DFT results

| formula | symmetry | case | experiment | theory | theoretical electronic band gap [eV] |
|---|---|---|---|---|---|
| Ca3SiO | Pnma | -1.5% uniaxial strain along [100] | unstrained Ca3SiO (Pnma): band gap 0.87 eV (powder, diffuse reflectance) | HSE06 | 0.61 |